DFT results

According to GFN1-xTB (tight binding), NbTi5C2N2 [C2, no. 5] (under biaxial strain of -2% in the (001) plane) has a V/N of 10.4 Å³/atom.

According to DFT (PBEsol), L10 CoPt [P4/mmm, no. 123] has a mass per unit volume of 16.33 g/cm3, an average nearest-neighbor distance ⟨dNN⟩ of 2.623 Å, a lattice parameter a of 2.656 Å, a lattice constant c of 3.662 Å and a ⟨d⟩ from the Co site to its 12 NNs of 2.634 Å. Experiment gives it a = 2.691, c = 3.684 Å (diffraction). Experiment gives CoPt (phase not stated) a density of 15.74 g/cm³ (annealed, partially ordered).

At the DFT-LDA level, Sr2NiMoS6 [Fm-3m, no. 225] (remark: doubtful: it includes the strain energy of another functional's geometry) shows a formation energy of -1.02 eV atom⁻¹.

At the DFT-LDA level, AuHgSn8 [C222, no. 21] (remark: doubtful: it includes the strain energy of another functional's geometry) shows a formation energy of -0.01 eV atom⁻¹.

According to GW (G₀W₀@PBEsol), AlBN2 [P3m1, no. 156] has a calculated direct band gap of 6.351 eV.

At the DFT (PBE) level, GeZrO4 [Pban, no. 50] (in the HfZrO4 lattice) shows an average nearest-neighbor distance ⟨dNN⟩ of 1.917 Å and a ⟨d⟩ from the Ge site to its 4 NNs of 1.857 Å.

At the GFN1-xTB (tight binding) level, InGa2As3 [P6_3mc, no. 186] shows a GH of 24.44 GPa, a Young's modulus (Voigt–Reuss–Hill average) of 64.47 GPa, a c11 of 92.96 GPa, a c12 of 43.39 GPa, a c13 of 34.81 GPa and a c33 of 124.5 GPa.

At the rev-vdW-DF2 level, CoCl2 (cobalt chloride) [C2/m, no. 12] (remark: not the ground state) shows a V/N of 20.0 Å³/atom. Experimentally, CoCl2 (R-3m) has a volume of 21.09 Å³/atom (diffraction).

According to DFT (PBEsol), WP (tungsten phosphide) [I4_1md, no. 109] has a c13 of 187.4 GPa, a c33 of 348.1 GPa, a c44 of 115.0 GPa, a Hill-averaged Poisson ratio of 0.296, a longitudinal wave speed cL in a polycrystal of 5.845 km/s and a S-wave velocity of the polycrystalline material of 3.146 km/s.

According to r²SCAN+D3(BJ), Cu2HgSiTe4 [Ama2, no. 40] has an electron effective mass of 0.07 m_0.

At the DFT-LDA level, VTeSe [P3m1, no. 156] (in the NiTeSe lattice) shows a DOS near EF (about ±0.2 eV) of 0.865 states/eV per atom, an average vF of 2.154 10⁵ m/s, a spin polarization around the Fermi energy of 65.53 % and a maximum spin magnetic moment on a single atom of 1.148 μ_B.

According to PBE+D3(BJ), Ta2NiS5 (tantalum nickel sulfide) [Cmcm, no. 63] (under biaxial strain of -0.5% in the (010) plane) (remark: without LO-TO splitting) has an ω_max(Γ) of 400 cm^-1. Experiment gives unstrained Ta2NiS5 (orthorhombic layered, Cmcm) a highest zone-centre phonon of 392.6 cm⁻¹ (single crystal, Raman spectroscopy).

At the DFT (PBE) level, YBaCuFeO5 [P4mm, no. 99] (under biaxial strain of -0.5% in the (001) plane) shows a net magnetization of 0.50 μB per atom.

According to DFT (PBE), CdMgTe2 [P-4m2] has a directionally averaged hole effective mass (harmonic mean) of 0.284 m_0.

At the r2SCAN meta-GGA level, CdZnSSe [P3m1, no. 156] (under uniaxial strain of -2.4% in the [0001] direction, other dimensions fixed) shows an E(ε) − E(0) of 5.680 meV per atom and an applied uniaxial stress (σ > 0 for tension) of -3.004 GPa.

At the PET-OMat-S (machine-learned potential) level, Mn2STe [P3m1] (remark: not the ground state) shows a bulk modulus of 33 GPa.

At the SCAN level, AlAs [Pa-3] shows a V/N of 21.0 Å³/atom. Experimentally, AlAs (F-43m) has a volume of 22.67 Å³/atom (diffraction).

According to r2SCAN meta-GGA, an isolated sheet of PbSe (lead selenide) (uniaxial strain εyy = +1%, y in-plane and ⊥ shortest lattice vector) has a directionally averaged hole effective mass (harmonic mean) of 0.147 m_0, an E(ε) − E(0) of 0.473 meV per atom and a uniaxial stress (tension positive) of 0.341 N/m.

At the RPBE level, Mg3ZnO4 [Pm-3m, no. 221] (uniaxial strain ε = +2.4% along [111]) shows a V/N of 10.3 Å³/atom.

According to PET-MAD-S 1.6 (machine-learned potential), Ga2AlBN4 [Cm, no. 8] has a formation energy of -0.84 eV atom⁻¹.

At the DFT (PBE) level, BaNi2GeSn [I4mm, no. 107] shows a V/N of 22.4 Å³/atom.

According to DFT-LDA, NiTe [R-3m] has a DOS near EF (about ±0.2 eV) of 0.585 states/eV per atom and an average vF of 5.861 10⁵ m/s.

According to DFT (PBE), GeSiO4 [Cmmm, no. 65] (uniaxial strain ε = -0.8% along [100]) has an electron effective mass of 0.34 m_0.

According to DFT (PBEsol), Ta2O5 [Pbam] has a calculated band gap Eg of 2.94 eV. Measurements on Ta2O5 (Amm2) find a band gap of 4.0 eV (powder, diffuse reflectance).